First-principles data

With PET-OMat-S+D3(BJ) (machine-learned potential), we obtain for InSbS2Se [P21/m] a volume of 25.4 Å³ per atom.
Calculations on MgScCu2Ga2 [P-3m1] with r2SCAN+D3(BJ)-ATM+SOC yield a volume of 15.7 Å³ per atom.
With PBEsol+D3, we obtain for BaTlO6I [P312] a volume of 16.9 Å³ per atom.
With SCAN, we obtain for tetragonal NbRuCu2 [P4/mmm, #123] a volume of 13.6 Å³ per atom.
With PBE0-1/3, we obtain for rhombohedral ordered GeS0.2Se0.6Te0.2 [R3m, #160] a volume of 23.9 Å³ per atom.
Calculations on Rh2Ga2Sn [P-3m1] with optB86b-vdW yield a volume of 17.2 Å³ per atom.
Calculations on trigonal Hf2Zr2As [P-3m1, #164] with DFT-PBEsol yield a volume of 21.4 Å³ per atom.
With DFT (LDA), we obtain for cubic LiAg [Fd-3m, #227] a volume of 15.3 Å³ per atom. When LiAg (Pm-3m) is measured, the volume is 15.90 Å³/atom (diffraction).